Q: What does DFT (LDA) give for FePt5 [P-62m]?
A: The magnetic moment per atom is 0.8 μ_B/atom.

Task: estimate the DFT-r2SCAN result for the (110) surface of Sn2GeSi [I-42d] (8.6 Å film, hydrogen-capped).
Answer: electron affinity (EA) 3.4 eV

Task: estimate the optPBE-vdW result for Zr substituting for Cu in CuCNS [P63mc] (1 in 8).
Answer: theoretical maximum bandgap in the neighbourhood of the Fermi energy 1.079 eV and theoretical ε(lowest unoccupied) − ε(highest occupied) 0.327 eV
When undoped CuCNS (P63mc) is measured, the band gap is 3.6 eV.

Q: What does DFT-r2SCAN give for a Nb dopant on a Hf site (Nb_{Hf}) in orthorhombic ScHfZr6 [Amm2] (on 1 of 4 sublattice sites)?
A: The lattice parameter a is 5.117 Å, the b-axis length is 6.487 Å, the lattice constant c is 11.20 Å, the average distance from the dopant site to its 12 nearest neighbors is 3.175 Å and the change in average atomic volume is -0.689 %.

Q: What does DFT-PBEsol give for orthorhombic ordered Mg2.5Cd0.5Ga [Amm2] (remark: doubtful: the cell and its end members may not have kept one structure)?
A: The energy relative to the composition-weighted average of Mg3Ga and Cd3Ga in their Cmcm forms is -20.75 meV/atom.

Q: What does DFT-HSE06 give for triclinic Ba4GeBr4 [P-1]?
A: The mean atomic volume is 44 A^3/atom.

Q: What does r²SCAN+D3(BJ) give for a W dopant on a La site (W_{La}) in delafossite LaCuO2 [R-3m] (on 1 of 8 sublattice sites) (remark: doubtful: it includes the strain energy of another functional's geometry)?
A: The energy of substitution is 7.4 eV.

Q: What does DFT (LDA) give for the (100) surface of monoclinic Zr2Ti3Ge4 [P21/c] (slab thickness = 13.0 Å)?
A: The electronic DOS in a window of about ±0.2 eV centered on the Fermi energy is 0.774 states/eV per atom.

Task: estimate the DFT (LDA) result for Pb substituting for In in HfPdIn [P31m] (1 in 9).
Answer: electronic DOS in a window of about ±0.4 eV centered on the Fermi energy 0.505 states/eV per atom

Task: estimate the rVV10 result for Fe2NiTe2 [Ibam].
Answer: wavenumber of the lowest-lying optical phonon at the Brillouin zone centre (negative if imaginary) 60.02 cm^-1

Task: estimate the HSE06+BSE result for orthorhombic CdH2F4 [Fddd].
Answer: binding energy E_bind of the lowest momentum-direct exciton 1.273 eV, reflectance at 589 nm 4.494 % and real refractive index (589 nm) 1.538

Task: estimate the HSE06+D3(BJ) result for a neutral Mo vacancy (V_{Mo}) (site 4 of 4) in trigonal ordered MoS1.75Te0.25 [P3m1] (36 atoms/cell) (remark: doubtful: the moment doesn't fit the electron count, so bands are partly filled on this k-mesh).
Answer: theoretical ε(lowest unoccupied) − ε(highest occupied) 0.000 eV, net spin magnetization integrated over the cell 1 Bohr magnetons and largest atomic spin magnetic moment 0.219 Bohr magnetons

Task: estimate the DFT-PBEsol result for a Na dopant on a Ta site (Na_{Ta}) in orthorhombic TaPd2 [Immm] (on 1 of 9 sublattice sites).
Answer: energy of substitution 2.5 eV

Q: What does DD-r²SCANH give for a neutral Tl vacancy in TlGeF2Br [P-1] (30-atom cell) (remark: doubtful)?
A: The theoretical maximum bandgap in the neighbourhood of the Fermi energy is 2.559 eV.

Task: estimate the DFT-PBEsol result for a (10-10)-oriented film of YNb2B6 (thickness ≈ 14 Å, indexed as {11-20} in the underlying hexagonal cell, V substituted for the outermost Nb).
Answer: vacuum work function 5.5 eV

Q: What does PET-OMAD-S (machine-learned potential) give for the (100) surface of B3N2P [I-4m2] (4.2 Å film)?
A: The specific surface energy is 1.8 J m⁻².

Task: estimate the WC result for tetragonal Zr4GaB [P4/mcc].
Answer: electronic DOS in a window of about ±0.4 eV centered on the Fermi energy 1.101 states/eV per atom

Task: estimate the r²SCAN+D3(BJ) result for a neutral Y vacancy (V_{Y}) (next to 2 As, 1 P and 3 Te) in triclinic Y6As2PTe3 [P-1] (36-atom cell, chemical potentials of the pure elements).
Answer: defect formation enthalpy ΔH_f 2.8 eV

Q: What does DFT-HSE06 give for tetragonal Sc3NiAu2 [P4/mmm]?
A: The electronic DOS in a window of about ±0.4 eV centered on the Fermi energy is 0.525 states/eV per atom.

Task: estimate the PET-OMat-S (machine-learned potential) result for tetragonal Li2ZnSiS4 [I-4].
Answer: E_f -1.0 eV/atom

Q: What does DFT-HSE06 give for a Bi dopant on a Sn site (Bi_{Sn}) in orthorhombic ordered Sn0.5Ge0.5N [Ima2] (on 1 of 8 sublattice sites) (remark: doubtful)?
A: The theoretical maximum bandgap in the neighbourhood of the Fermi energy is 0.851 eV, the net spin magnetization integrated over the cell is 0.000 Bohr magnetons and the largest atomic spin magnetic moment is 0.000 Bohr magnetons.

Task: estimate the DFT-HSE06 result for a (100)-oriented film of SrMg2Ag4 (thickness ≈ 11 Å, indices referred to the ordered cell).
Answer: vacuum work function 3.8 eV

Q: What does DFT-r2SCAN give for the (110) surface of tetragonal IrCoAl2 [P4/mmm] (slab thickness = 8.3 Å)?
A: The electronic DOS in a window of about ±0.2 eV centered on the Fermi energy is 0.411 states/eV per atom, the DOS spin polarization near E_F is -21.26 % and the largest atomic spin magnetic moment is 1.205 Bohr magnetons.

Task: estimate the PET-OMAD-S (machine-learned potential) result for the (110) surface of tetragonal Ti3RhPt2 [P4/mmm] (slab thickness = 8.0 Å).
Answer: specific surface energy 2.2 J m⁻²